DFT results

## MgSSeZn (No. 156), Sb_Se defect, 1 in 9
PBEsol results
remark: doubtful: the moment doesn't fit the electron count, so bands are partly filled on this k-mesh
cell spin magnetic moment: 0.770 μB
maximum atom-resolved spin moment: 0.153 μB

## CuV2O6 (P-1)
PBEsol results
unit-cell parameter a: 3.587 Å
lattice constant b: 4.967 Å
cell parameter along the c axis: 6.729 Å
theoretical density: 3.811 g/cm^3
mean nearest-neighbour distance: 1.731 Å
closest atom–atom distance: 1.656 Å
experimental value: a = 9.168, b = 3.543, c = 6.478 Å (triclinic, crystal structure determination, on the paper's own axes)

## WMo3Ge4Si4 (P4mm), neutral Ge vacancy (next to 5 Ge, 4 Mo and 1 W), 24-atom cell
PBE results
DOS within ~0.4 eV of E_F: 0.407 states/eV per atom

## NbS6Se6Sn4Zr (No. 156)
optB88-vdW results
calculated band-gap energy: 0.00 eV

## Ga2NP3Sc2 (No. 139)
MACE-MPA-0 (machine-learned potential) results
polycrystalline shear modulus in the Voigt-Reuss-Hill approximation: 49.01 GPa
polycrystalline Young's modulus (Hill): 126.3 GPa
highest zone-center phonon frequency of the computed cell: 451.9 cm⁻¹

## wurtzite indium(III) antimonide, (10-10) face, 15.9 Å film
WC results
CBM depth below vacuum: 3.98 eV
experimental value: InSb (phase not stated): electron affinity 4.59 eV (77 K)

## Ga4NP3 (No. 215)
PET-OMAD-S (machine-learned potential) results
V/N: 17.6 Å3/atom

## Ba4Bi3SbZn2 (No. 8)
PBE results
V/N: 38.3 Å3/atom

## CdSnSeTe (R3m), (11-20) surface, 8.5 Å film
PBEsol results
valence band maximum below the vacuum level: 4.52 eV

## GeS (germanium monosulfide), 2D sheet
HSE03 results
CBM depth below vacuum: 3.02 eV

## Fe2Ni3, (100) film, about 7 Å thick ({211} on the underlying cubic axes), with Pt for the outermost Ni
r2SCAN results
DOS within ~0.2 eV of E_F: 0.823 states/eV per atom
DOS spin polarization near E_F: -66.69 %
maximum atom-resolved spin moment: 3.162 μB

## ordered Ge0.375Si0.625 (No. 6), Ga_Si defect (site 5 of 5), 1 in 20
SCAN results
remark: doubtful: it includes the strain energy of another functional's geometry
substitutional energy: 0.55 eV

## CuPt-ordered In0.5Ga0.5As, (11-20) face, 6.3 Å film
r2SCAN results
remark: doubtful: it includes the strain energy of another functional's geometry
specific surface energy: 0.63 J m-2

## AlB4Lu (No. 65)
r2SCAN results
unit-cell parameter a: 7.264 Å
lattice constant b: 9.248 Å
cell parameter along the c axis: 3.489 Å
theoretical density: 6.948 g/cm^3
mean nearest-neighbour distance: 1.959 Å
average distance d_avg from Al to the 11 nearest atoms: 2.342 Å
experimental value: a = 7.289, b = 9.286, c = 3.504 Å (298 K, diffraction, on the paper's own axes)

## zinc-blende cadmium selenide, (110) face, 10.7 Å film
PBEsol results
specific surface energy: 0.35 J m-2

## orthorhombic lanthanum scandate, (100) face, 5.8 Å film
B3LYP results
calculated band-gap energy: 4.84 eV
experimental value: bulk LaScO3 (Pnma): band gap 6.0 eV (onset of optical conductivity)

## AlO4ScZn (No. 160), (11-20) face, 4.9 Å film
PBE results
CBM depth below vacuum: 3.37 eV

## LaScBiAlO6 (R3)
MACE-MPA-0 (machine-learned potential) results
compression modulus: 135 GPa

## orthorhombic nickel germanide (No. 62), (001) face, 5.8 Å film
LDA results
workfunction: 4.51 eV

## AlGaS3 (No. 12)
PBEsol results
remark: doubtful
average electron effective mass: 0.47 m0

## ordered Zr0.5Ti0.5O2 (No. 31), (100) face, 7.8 Å film
PBE results
CBM depth below vacuum: 3.61 eV

## SSeZr (No. 156), 2D sheet, 2 layers
LDA results
remark: doubtful
CBM depth below vacuum: 5.43 eV

## CuPt-type GaAs0.5Sb0.5, (11-20) face, 4.2 Å film
PBE results
CBM depth below vacuum: 3.84 eV

## GeSi5C5Sn (P3m1), Ga substituting for Si (site 1 of 5), 1 in 20
PBE results
unit-cell parameter a: 3.273 Å
cell parameter along the c axis: 16.79 Å
avg. dopant–NN distance (4 neighbors): 2.070 Å
change in average atomic volume: 1.052 %

## CdZnTeSe (Pmm2)
PBE results
theoretical density: 5.393 g/cm^3
mean nearest-neighbour distance: 2.612 Å
average distance d_avg from Te to the 4 nearest atoms: 2.744 Å
average distance d_avg from Se to the 4 nearest atoms: 2.620 Å

## Al5GaN6 (No. 8)
HSE06 results
calculated widest DOS gap near the Fermi level E_F: 4.897 eV
calculated energy gap between occupied and unoccupied states: 4.897 eV

## Mg3Zn4O7 (R3m)
LAK results
calculated widest DOS gap near the Fermi level E_F: 1.877 eV
calculated energy gap between occupied and unoccupied states: 1.877 eV

## Mg2SnSiN4 (I-4), neutral Sn-on-Mg antisite (site 1 of 2), 32-atom cell
PBE results
calculated widest DOS gap near the Fermi level E_F: 1.602 eV
calculated energy gap between occupied and unoccupied states: 0.041 eV

## O8PbSn3 (No. 65), neutral V_Sn defect (site 2 of 2), 24-atom cell
PBEsol results
calculated energy gap between occupied and unoccupied states: 0.000 eV

## CaPbTe2 (No. 166)
RPBE results
orientationally averaged effective hole mass (harmonic average): 0.251 m0

## InN6Sc5 (No. 12), (100) face, 14.3 Å film
PBEsol results
remark: doubtful: the gap is so narrow that the bands may be crossed or inverted
calculated lowest direct band-gap energy E_dir: 0.111 eV

## gamma-HMnO2, Zn_Mn defect, 25% Zn
PBE results
remark: not the ground state; doubtful: the moment doesn't fit the electron count, so bands are partly filled on this k-mesh
cell spin magnetic moment: 9.913 μB
maximum atom-resolved spin moment: 3.739 μB